DFT results

Al₆Ga₂N₄Sb₃As (Cm), +1.5% uniaxial deformation along [010]; DFT (PBEsol); average DOS within approximately ±0.4 eV of the Fermi level 0.239 states/eV per atom; energy relative to the unstrained structure 1.026 meV per atom; uniaxial stress σ (positive in tension) 1.208 GPa
GaNiIrCd (F4̄3m); DFT (r2SCAN); average DOS within approximately ±0.2 eV of the Fermi level 0.490 states/eV per atom; mean Fermi velocity ⟨vF⟩ 5.090 10⁵ m/s; elastic constant C11 170.0 GPa; elastic constant C12 185.1 GPa; elastic constant C44 40.33 GPa
Fe2RhMn3Ni2 (R3m); DFT (PBEsol) (remark: doubtful); average DOS within approximately ±0.2 eV of the Fermi level 1.247 states/eV per atom; degree of spin polarisation around EF -9.86 %; largest on-site spin moment 1.739 Bohr magnetons
Ta2IrAl5 (C2/m); hybrid DFT (HSE06); volume per atom 15.8 Å3/atom
Pt₂CuPbO₆ (Cmmm); PBEsol+DMFT; maximum dynamically screened moment of a d shell in the paramagnetic state 0.840 Bohr magnetons; largest instantaneous d-shell moment m_inst 0.956 Bohr magnetons
Sc₂AsSbO₈ (Cmmm); DFT (r2SCAN); formation energy -2.49 eV/atom
IrRuNb₂O₈ (Imm2); PBEsol+DMFT; maximum dynamically screened moment of a d shell in the paramagnetic state 0.805 Bohr magnetons; largest instantaneous d-shell moment m_inst 1.421 Bohr magnetons
Zn₂PtGe (P6₃/mmc), (0001) biaxial strain, ε = +3%; DFT (r2SCAN); average DOS within approximately ±0.2 eV of the Fermi level 0.161 states/eV per atom; energy relative to the unstrained structure 27.24 meV per atom; mean biaxial stress (tension positive) 8.595 GPa
Co₄Ir₂MoW (Amm2), (001) biaxial strain, ε = +1%; MGGAC; magnetic moment per atom 0.51 Bohr magnetons per atom
TaVS₄ (Pnc2); DFT (PBEsol); volume per atom 17.4 Å3/atom
C₂H₆N₁₀S₂ (P1̄), under 3 GPa pressure; PBEsol+D3(BJ); computed minimum vertical band gap 1.781 eV
Zn₂HgTe₃ (Cm), Cm atomic arrangement; PET-OMat-S (machine-learned potential); formation energy -0.36 eV/atom
Bi₂ThLi₂ (P3̄m1), under 1 GPa pressure; r²SCAN+rVV10; volume per atom 27.8 Å3/atom
H5NCl2 (Imm2); rev-vdW-DF2 (remark: without LO-TO splitting); maximum zone-center phonon frequency (no LO-TO splitting) 3156 cm⁻¹
Fe (Fm-3m); PBEsol+SOC (remark: doubtful); magnetic moment per atom 0.42 Bohr magnetons per atom; vs observed: Fe (Im-3m): saturation moment per atom = 2.216 μB (extrapolated to 0 K)
PdY (Cmcm), using the YCu cell parameters; hybrid DFT (HSE06); B0 93 GPa
Hf₂LiN₃ (P3̄m1); DFT (PBEsol); lowest ω_opt(Γ) (< 0 if imaginary) 71.34 cm⁻¹
α-perfluoromethane (C2/c); rVV10; computed minimum vertical band gap 9.076 eV
Y₄Sb₃Se (Pmm2); DFT (PBEsol); volume per atom 28.2 Å3/atom
HgSiS (P3m1); r²SCAN+rVV10; median energy of optical excitations 2.306 eV
Mg3Pt2In2 (R-3m), on the lattice of Mg3Ni2In2; BEEF-vdW; average DOS within approximately ±0.2 eV of the Fermi level 0.286 states/eV per atom
SrMgPt4Sn2 (R-3m), +0.5% uniaxial strain along [0001]; DFT (r2SCAN); a-axis lattice constant 4.503 Å; c-axis lattice parameter 27.70 Å; ρ 11.57 g/cm³; average nearest-neighbor distance ⟨dNN⟩ 2.719 Å; d_min(Sr–first shell) 3.312 Å; first-shell Sr bond distance (max.) 3.822 Å
C₁₄H₁₀N₄O₄ (P1̄), under 1 GPa pressure; rVV10; volume per atom 9.5 Å3/atom; vs observed: C14H10N4O4 (P-1) at ambient pressure: volume = 10.53 Å³/atom (298 K, diffraction)
TlPb2F5 (I4/mmm); r²SCAN+rVV10; volume per atom 17.6 Å3/atom